First-principles data

| Compound | Space group | System | experiment | Functional | Result |
|---|---|---|---|---|---|
| Cu2ICl | P-4m2 | - | - | HSE06 hybrid DFT | calculated least direct gap 2.33 eV |
| Rb2LiAlF6 | Fm-3m | - | - | r2SCAN meta-GGA | Debye mean of the sound speeds 2.14 km/s; highest sound speed in any direction 5.23 km/s; lowest sound speed in any direction 0.97 km/s; acoustic impedance of a polycrystal 17.5 MRayl; least lattice thermal conductivity at 300 K by Cahill's model 0.79 W/(m K) |
| CuCrVO7 | Cc | - | - | GGA-PBE | formation energy -1.56 eV/atom |
| BaSn2S5 | P1 | - | BaSn2S5 (Pccn): volume = 25.21 Å³/atom (293 K, diffraction) | r2SCAN+rVV10 | volume 27.6 Å³/atom |
| CaAlF5 | Pnma | compare: mixture | - | LDA against the same mixture | energy in LDA above the mixture of its competing phases 17 meV per atom |
| ZrVCoAl | F-43m | - | - | GGA-PBE | volume 15.3 Å³/atom |
| Fe3VO6 | R3 | - | - | r2SCAN meta-GGA | formation energy -1.93 eV/atom |
| GdLuPd2 | Fm-3m | - | - | r2SCAN meta-GGA | formation energy -0.86 eV/atom |
| Rb2MoCl4 | P4/mmm | - | - | r2SCAN+U+rVV10 | calculated least direct gap 3.66 eV |
| U3O8 | Cmmm | - | - | harmonic phonons (r2SCAN+U, with PBEsol+U's Born charges) | lowest optical phonon at Γ (negative if imaginary) by r2SCAN+U 44 cm⁻¹; highest phonon at Γ without the LO shift by r2SCAN+U 720 cm⁻¹; lowest phonon among the waves that double the cell (negative if imaginary) by r2SCAN+U -12 cm⁻¹; top of the phonon spectrum by r2SCAN+U 835 cm⁻¹ |
| TaV2C2 | Cmcm | - | - | r2SCAN meta-GGA | formation energy -0.49 eV/atom |
| Hf3N4 | Cmmm | - | Hf3N4 (I-43d): volume = 10.75 Å³/atom (diffraction) | GGA-PBE | volume 13.2 Å³/atom |